Calculated properties

Calculations on Hf$_{2}$Zn (I4/mmm) with HSE06 (remark: doubtful: it includes the strain energy of another functional's geometry) yield an E$_{form}$ of -0.18 eV atom⁻¹. Calculations on a P-on-S substitution (P$_{S}$) (6-fold site) in AgBi$_{2}$S$_{3}$F (P2$_{1}$/m) (1 in 12) with HSE06 (remark: doubtful: it includes the strain energy of another functional's geometry) yield a ΔE$_{sub}$ of 1.87 eV. Calculations on a Cu-on-Rh substitution (Cu$_{Rh}$) in RhPd$_{6}$Ni (P4/mmm) (1 in 4) with r²SCAN (remark: doubtful) yield a ΔE$_{sub}$ of -0.47 eV. With HSE06, we obtain for a free-standing 2D crystal of TlBr (thallous bromide) (Cmcm) (1 layer) (remark: doubtful: it includes the strain energy of another functional's geometry) an E$_{form}$ of -0.94 eV atom⁻¹. With HSE06, we obtain for Y substituting for Sr in Sr2SnO4 (P42/ncm) (1 in 8) a theoretical largest energy gap near the Fermi level of 3.755 eV and a theoretical E$_{LUMO}$ − E$_{HOMO}$ of 0.000 eV. In the lab, undoped Sr2SnO4 (Cmce) shows an optical gap of 4.6 eV (roughly, at an unstated temperature, by optical absorption). Calculations on a Fe-on-Cu substitution (Fe$_{Cu}$) (site 2 of 2) in Y$_{2}$Cu$_{2}$Te (P$\bar{6}$m2) (1 in 12) with HSE06 yield a ΔE$_{sub}$ of 0.97 eV. Calculations on an Au-on-Co substitution (Au$_{Co}$) (12-fold site) in Ti$_{4}$Co$_{7}$Ge$_{3}$Si$_{3}$ (R3m) (1 in 14) with r²SCAN yield a DOS near E$_{F}$ (about ±0.4 eV) of 0.807 states/eV per atom. Calculations on a neutral Au-site vacancy (V$_{Au}$) in Mg$_{2}$AuAg (P4/mmm) (32-atom cell) with GGA-PBEsol yield a DOS near E$_{F}$ (about ±0.4 eV) of 0.282 states/eV per atom. Calculations on La$_{2}$Zn$_{2}$AsSbO$_{2}$ (P4mm) with HSE06 yield a theoretical largest energy gap near the Fermi level of 0.917 eV and a theoretical E$_{LUMO}$ − E$_{HOMO}$ of 0.917 eV. Calculations on a neutral Sn-site vacancy (V$_{Sn}$) (next to 3 Sc, 6 Sn and 3 Zr) in Sc$_{3}$ZrSn$_{2}$N$_{2}$ (P3m1) (32-atom cell, from the pure elements) with HSE06 (remark: doubtful: it includes the strain energy of another functional's geometry) yield a formation enthalpy of 2.35 eV. With AM05, we obtain for Na$_{2}$AgCl$_{3}$ (I4/mmm) a theoretical bandgap of 2.10 eV. With r²SCAN, we obtain for Y$_{4}$Ir$_{2}$Pd (C2/m) a DOS near E$_{F}$ (about ±0.4 eV) of 0.493 states/eV per atom. With r²SCAN, we obtain for Mg substituting for Hf (15-fold site) in Hf5Ge3 (P63/mcm) (1 in 20) a lattice constant a of 7.945 angstrom, a lattice parameter c of 5.562 angstrom, a doped-site bond distance d$_{avg}$, averaged over the 15 nearest neighbours of 3.235 angstrom and a per-atom volume change ΔV/V$_{0}$ of 0.131 %. With PET-OMAD-S (machine-learned potential), we obtain for CdZn4S5 (Imm2) a K$_{0}$ of 72 GPa. With mBEEF, we obtain for β-digallium triselenide a theoretical largest energy gap near the Fermi level of 1.744 eV and a theoretical E$_{LUMO}$ − E$_{HOMO}$ of 1.744 eV. Measurements on it find a band gap of 2.04 eV (β, 77 K, indirect, electroabsorption). With HSE06, we obtain for a Li-on-Ni substitution (Li$_{Ni}$) in Sc$_{4}$Ni$_{2}$ZnGa (R$\bar{3}$m) (1 in 8) a DOS near E$_{F}$ (about ±0.4 eV) of 0.471 states/eV per atom.